DFT results

With MS2, we obtain for Ni3P [I-4] a spin magnetic moment μS on the nickel atom of 0.00 Bohr magnetons.

With hybrid DFT (HSE06), we obtain for anatase titanium(IV) oxide [I41/amd] (remark: without LO-TO splitting) a highest optical phonon frequency at Γ of 639 cm-1. Measurements on TiO2 (I41/amd) find a highest zone-centre phonon of 639 cm⁻¹ (anatase, powder, Raman).

With r²SCAN+D3, we obtain for stibnite Sb2S3 [Pnma] a frequency of the highest optical mode at Γ with LO–TO splitting of 347 cm-1.

With DFT-LDA, we obtain for mixed-valence perovskite CsAuBr3 a formation energy per atom of -0.90 eV/atom.

With vdW-DF-cx, we obtain for γ-copper monobromide [F-43m] a unit cell dimension a of 5.627 Å. In experiments on it, a = 5.69 Å (zinc blende, 300 K, X-ray diffraction).

Calculations on rock salt caesium fluoride with optB86b-vdW yield a unit cell dimension a of 5.988 Å. When CsF (Fm-3m) is measured, a = 6.02 Å (NaCl structure, 293 K).

Calculations on ErFeO3 [Pnma] with PBE+U yield a unit cell dimension a of 5.621 Å, a b-axis lattice constant of 7.682 Å and a lattice constant c of 5.277 Å. Experiment gives it a = 5.252, b = 5.576, c = 7.579 Å (orthorhombic distorted perovskite, Pbnm setting, diffraction, on the paper's own axes).

With DFT (r2SCAN), we obtain for cubic Laves phase SmRh2 a unit cell dimension a of 7.554 Å. In the lab, SmRh2 (Fd-3m) shows a = 7.505 Å (diffraction).

Calculations on tetradymite-type Sb2Te2Se with AM05 yield a longitudinal velocity of sound of 2.66 km s⁻¹, a transverse speed of sound of 1.62 km s⁻¹ and a Debye temperature of 160 K.

Calculations on rock salt lithium hydride with DFT (PBEsol) yield a shear modulus (isotropic average) of 44.8 GPa, an orientation-averaged Young's modulus of 95.8 GPa, a polycrystalline Poisson's ratio ν of 0.0692, a C11 of 90.4 GPa, a C12 of 10.4 GPa and a C13 of 10.4 GPa. Measurements on it find a shear modulus of 35.6 GPa (polycrystal, 298 K, 7Li isotope, ultrasound), a Young's modulus of 77.6 GPa (polycrystal, 298 K, 7Li isotope, ultrasound), a Poisson's ratio of 0.08 (polycrystal, 298 K, 7Li isotope, ultrasound), a C11 of 67.2 GPa (298 K, adiabatic, 7Li isotope) and a C12 of 14.93 GPa (single crystal, 298 K, 7Li isotope, adiabatic).

Calculations on Fe2VSn [Fm-3m] with revPBE+D3 yield a cell volume per atom of 13.0 Å³/atom. As measured, it has a volume of 13.23 Å³/atom (diffraction).

With revPBE+D3, we obtain for CsCl-type PdAl a cell volume per atom of 13.7 Å³/atom.